Computed values

formula & symmetry & case & theory & calculated band gap [eV] & expt. \\
\hline
NaAg2AlF6 & Fm-3m, no. 225 & - & HSE12s & 4.93 & - \\
HfSe2 & R-3m, no. 166 & +3% (0001) biaxial strain, out-of-plane dimension fixed & Hartree-Fock & 7.23 & unstrained HfSe2 (P-3m1): band gap = 1.1 eV \\
ordered Ba0.25Sr0.5Ca0.25O & Cmmm, no. 65 & -2.4% (001) biaxial strain, out-of-plane dimension fixed & MS2 & 2.95 & - \\
ordered Sc0.5In0.25Ga0.25N & P2/m, no. 10 & - & PBEsol & 1.56 & - \\
BeCu2SnSeS3 & P1, no. 1 & at 10 gigapascals & HSE06 & 1.96 & - \\
ordered Mg0.25Hg0.75O & P-4m2, no. 115 & - & HSE06 & 0.00 & - \\
GeTiO4 & Cc & +1% biaxial strain in the (100) plane & r2SCAN & 4.73 & - \\
ordered GaAlTe2.5Se0.5 & Cm, no. 8 & - & r²SCAN+D4+SOC & 0.92 & - \\
rhombohedral alite (Ca3SiO5) & - & -3.6% (10-10) biaxial strain, out-of-plane dimension fixed & HSE06 & 4.89 & - \\
ordered Sr2Sb0.5As0.5 & P4/mmm, no. 123 & - & HSE06 & 0.00 & - \\
ordered Cd0.25Zn0.75S0.5Se0.5 & Amm2, no. 38 & - & evGW0@PBEsol & 2.24 & - \\
Ta3Sn & Pm-3n & -1% uniaxial strain along [111] & HSE06 & 0.00 & unstrained Ta3Sn (A15, Pm-3n): band gap = 0 eV (a metal, no gap) \\